Calculations on hcp Hf (P63/mmc) (at 2 GPa) with CHGNet 0.3.0 (machine-learned potential) (remark: without LO-TO splitting) yield a top zone-centre optical mode of 89 cm-1.
Calculations on Zr2NbCN2 (I4mm) with GGA-PBEsol (remark: without LO-TO splitting) yield a top zone-centre optical mode of 603 cm-1.
With GGA-PBEsol, we obtain for AlB2-type MoB2 (at 8 GPa) (remark: without LO-TO splitting) a top zone-centre optical mode of 892 cm-1.
With r²SCAN, we obtain for Ru2RhNi (P3m1) (remark: without LO-TO splitting) a top zone-centre optical mode of 274 cm-1.
With r²SCAN, we obtain for AlB2-type HfB2 (P6/mmm) (at 2.5 GPa) (remark: without LO-TO splitting) a top zone-centre optical mode of 825 cm-1.
Calculations on AuIn2Sn (P-6m2) with GGA-PBEsol (remark: without LO-TO splitting) yield a top zone-centre optical mode of 139 cm-1.
Calculations on Ga4PAs3 (P-43m) with GGA-PBEsol (remark: without LO-TO splitting) yield a top zone-centre optical mode of 336 cm-1.
With GGA-PBEsol, we obtain for L12 Ni3Ge (at 4 GPa) (remark: without LO-TO splitting) a top zone-centre optical mode of 310 cm-1.
With PET-OMAD-S (machine-learned potential), we obtain for rock-salt PbSe (Fm-3m) (at 4 GPa) (remark: without LO-TO splitting) a top zone-centre optical mode of 80 cm-1. In the lab, PbSe (Fm-3m) at ambient pressure shows a zone-centre TO phonon of 5.4 meV (far-infrared reflection).
Calculations on SrPd2As2 (I4/mmm) with GGA-PBEsol (remark: without LO-TO splitting) yield a top zone-centre optical mode of 209 cm-1.
With GGA-PBEsol, we obtain for ordered In0.5Ga0.5N (P-4m2) (remark: without LO-TO splitting) a top zone-centre optical mode of 611 cm-1.
Calculations on CdPbSe2 (P-4m2) with GGA-PBEsol (remark: without LO-TO splitting) yield a top zone-centre optical mode of 161 cm-1.
Calculations on ScInAlN3 (P3m1) (+2% axial strain in the [0001] direction) with GGA-PBEsol (remark: without LO-TO splitting) yield a top zone-centre optical mode of 653 cm-1.
With PET-OMAD-S (machine-learned potential), we obtain for Heusler ZrCu2Al (Fm-3m) (remark: without LO-TO splitting) a top zone-centre optical mode of 255 cm-1.
Calculations on TaRu2Al (P4/mmm) with GGA-PBEsol (remark: without LO-TO splitting) yield a top zone-centre optical mode of 364 cm-1.
Calculations on cubic ZnSe (biaxially strained by -2% in the (111) plane) with GGA-PBE (remark: without LO-TO splitting) yield a top zone-centre optical mode of 206 cm-1. Experimentally, unstrained ZnSe (zinc blende, F-43m) has a highest zone-centre phonon of 205 cm⁻¹ (powder, 300 K, Raman scattering).
With GGA-PBEsol, we obtain for LiIrGa2 (Fm-3m) (at 6 GPa) (remark: without LO-TO splitting) a top zone-centre optical mode of 407 cm-1.
Calculations on BeMoO4 (F-43m) with PET-OMat-S+D3(BJ) (machine-learned potential) (remark: without LO-TO splitting) yield a top zone-centre optical mode of 999 cm-1.
Calculations on SrS (Fm-3m) (on the lattice of CaS) with r²SCAN (remark: without LO-TO splitting) yield a top zone-centre optical mode of 257 cm-1. In the lab, unstrained SrS (NaCl type, Fm-3m) shows a zone-centre TO phonon of 194 cm⁻¹.
With GGA-PBEsol, we obtain for half-Heusler LiZnP (-1.5% axial strain in the [111] direction) (remark: without LO-TO splitting) a top zone-centre optical mode of 396 cm-1. In the lab, unstrained LiZnP (F-43m) shows a highest zone-centre phonon of 363 cm⁻¹ (Raman scattering).
With r²SCAN, we obtain for ZrW3Al2C2 (P3m1) (remark: without LO-TO splitting) a top zone-centre optical mode of 659 cm-1.
Calculations on vacancy-ordered double perovskite Cs2SnCl6 (Fm-3m) (at 3 GPa) with GGA-PBEsol (remark: without LO-TO splitting) yield a top zone-centre optical mode of 309 cm-1. Measurements on Cs2SnCl6 (vacancy-ordered double perovskite, Fm-3m) at ambient pressure find a highest zone-centre phonon of 308 cm⁻¹ (powder, Raman spectroscopy).
With PET-OMat-S (machine-learned potential), we obtain for Ta2Ag (P-3m1) (keeping the Mo2Ag lattice) (remark: without LO-TO splitting) a top zone-centre optical mode of 192 cm-1.
With GGA-PBE, we obtain for purple gold (AuAl2) (remark: without LO-TO splitting) a top zone-centre optical mode of 251 cm-1.